| crystal | symmetry | case | method | remark | result | lab value |
|---|---|---|---|---|---|---|
| ZnAsS$_{3}$ | #12 | (001)-plane biaxial strain: +1.5%, cell clamped out of plane | rVV10 | without LO-TO splitting | maximum zone-center phonon frequency (no LO-TO splitting) 372 cm^-1 | - |
| LaNiSn | #194 | - | DFT-LDA | - | calculated VBM–CBM gap 0.00 eV | LaNiSn (Pnma): band gap 0 eV (a metal, no gap) |
| CsInW$_{2}$O$_{8}$ | #164 | - | HSE06 hybrid DFT | - | calculated E$_{g}$ (direct) 6.409 eV | - |
| InSiTe3 | P-31m | +2.4% biaxial strain in the (0001) plane, other dimensions held | HSE06+D3 | - | mean distance to the closest neighbouring atom 2.581 Å; distance from tellurium to the closest atom in its first coordination shell 2.521 Å; longest Te bond length in the first coordination shell 2.521 Å | - |
| B3N2As | I-4m2 | -3.6% uniaxial strain along [001] | DSH | - | calculated VBM–CBM gap 1.87 eV | - |
| Na$_{2}$TlInF$_{6}$ | #146 | - | CAM-B3LYP | - | calculated VBM–CBM gap 8.12 eV | - |
| ordered Ge$_{0.625}$Si$_{0.375}$ | #8 | (010) biaxial strain, ε = -2% | HSE06 hybrid DFT | - | calculated VBM–CBM gap 0.77 eV | - |
| SrCaCdAsSb | #36 | ε_[100] = +1%, uniaxial | r2SCAN meta-GGA | - | lowest optical phonon frequency at Γ (imaginary shown as negative) 50.36 cm^-1 | - |
| AlBP$_{2}$ | #160 | under 3 GPa pressure | r2SCAN meta-GGA | - | volume change -2.582 % | - |
| Hf$_{4}$AlP | #97 | - | DFT (PBEsol) | - | density of states within about 0.2 eV of the Fermi energy 0.404 states/eV per atom; isotropic shear modulus μ (Hill approximation) 91.06 GPa; VRH-averaged elastic modulus E 224.3 GPa; c$_{11}$ 232.8 GPa; c$_{12}$ 90.33 GPa; c$_{13}$ 86.06 GPa | - |
| LiLaPtSn | #216 | - | DFT (PBEsol) | - | lowest optical phonon frequency at Γ (imaginary shown as negative) 87.02 cm^-1; signed birefringence (n$_{ε}$ − n$_{ω}$) 0.000 | - |
| MnCoZn4 | P4/mmm | -2% uniaxial strain along [100] | r2SCAN meta-GGA | doubtful | volume 13.4 Å3/atom | - |